Simulation summary

We ran DFT-LDA on ordered Cs0.25K0.25Rb0.5MgBi (I4mm) (remark: without LO-TO splitting) and found that its ω_max(Γ) is 257 cm^-1.
When zinc silicon nitride (I-42d) (external pressure of 4.5 GPa) is calculated with GGA-PBEsol (remark: without LO-TO splitting), the ω_max(Γ) is 906 cm^-1.
We ran PET-OMAD-S (machine-learned potential) on ordered Si0.5Ge0.125Sn0.375 (R3m) (-2% biaxial strain parallel to (0001)) (remark: without LO-TO splitting) and found that its ω_max(Γ) is 447 cm^-1.
When CsGeIO6 (P312) (at the lattice parameters of RbGeO6I) is calculated with GGA-PBEsol (remark: without LO-TO splitting), the ω_max(Γ) is 699 cm^-1.
We ran r²SCAN on Cu2HgSSnTe3 (Cm) (external pressure of 4.5 GPa) (remark: without LO-TO splitting) and found that its ω_max(Γ) is 322 cm^-1.
We ran r²SCAN on KRbAg2ZrTe4 (P2) (remark: without LO-TO splitting) and found that its ω_max(Γ) is 229 cm^-1.
We ran r²SCAN+D3(BJ)-ATM on calcium peroxide (Pna21) (-1% biaxial strain parallel to (001)) (remark: without LO-TO splitting) and found that its ω_max(Γ) is 894 cm^-1.
When ordered Mg0.5Cd0.5Te (P-4m2) (external pressure of 1.5 GPa) is calculated with GGA-PBEsol (remark: without LO-TO splitting), the ω_max(Γ) is 267 cm^-1.
When LiNi2P2 (I4/mmm) (ε_biax = +4.5% in the (001) plane, all other strains zero) is calculated with SG4 (remark: without LO-TO splitting), the ω_max(Γ) is 410 cm^-1.
We ran r²SCAN+D3(BJ) on bismuth sulfoiodide (C2/m) (remark: without LO-TO splitting) and found that its ω_max(Γ) is 286 cm^-1. Experimentally, BiSI (Pnma) has a highest zone-centre phonon of 284 cm⁻¹ (film, Raman).
When ordered Sr0.5Ca0.5PdGa (P-3m1) (at the lattice parameters of SrCaAu2Ga2) is calculated with MACE-MPA-0 (machine-learned potential) (remark: without LO-TO splitting), the ω_max(Γ) is 165 cm^-1.
When InSi2Zr (P4/mmm) is calculated with HSE (remark: without LO-TO splitting), the ω_max(Γ) is 245 cm^-1.
When MgZn4S3Te2 (Imm2) (+1% uniaxial strain along [100]) is calculated with GGA-PBEsol (remark: without LO-TO splitting), the ω_max(Γ) is 347 cm^-1.
We ran HISS on CdInNiRh (F-43m) (remark: without LO-TO splitting) and found that its ω_max(Γ) is 193 cm^-1.
When NaCdIrH6 (F-43m) is calculated with r²SCAN (remark: without LO-TO splitting), the ω_max(Γ) is 2140 cm^-1.
When CdScZr4 (Cmmm) is calculated with GGA-PBEsol (remark: without LO-TO splitting), the ω_max(Γ) is 197 cm^-1.
We ran GGA-PBEsol on AgMg2Pd (Fm-3m) (remark: without LO-TO splitting) and found that its ω_max(Γ) is 273 cm^-1.
When RbLaIn2I6 (R3) is calculated with r²SCAN (remark: without LO-TO splitting), the ω_max(Γ) is 127 cm^-1.
We ran HSE03 on MgCd3S3Se (P3m1) (at 3 GPa) (remark: without LO-TO splitting) and found that its ω_max(Γ) is 337 cm^-1.
When CoFeNi2 (P4/mmm) (+2% biaxial strain parallel to (001)) is calculated with HSE (remark: without LO-TO splitting), the ω_max(Γ) is 292 cm^-1.
We ran vdW-DF2 on CoBiS4 (C2/m) (remark: without LO-TO splitting) and found that its ω_max(Γ) is 280 cm^-1.
When CaZrO3 (R-3) is calculated with r²SCAN+D3(BJ) (remark: without LO-TO splitting), the ω_max(Γ) is 659 cm^-1.
We ran SevenNet-l3i5 (machine-learned potential) on Ba2O6ScSn (Fm-3m) (remark: without LO-TO splitting) and found that its ω_max(Γ) is 681 cm^-1.
When RhYZr2 (P4mm) is calculated with MACE-MPA-0 (machine-learned potential) (remark: without LO-TO splitting), the ω_max(Γ) is 180 cm^-1.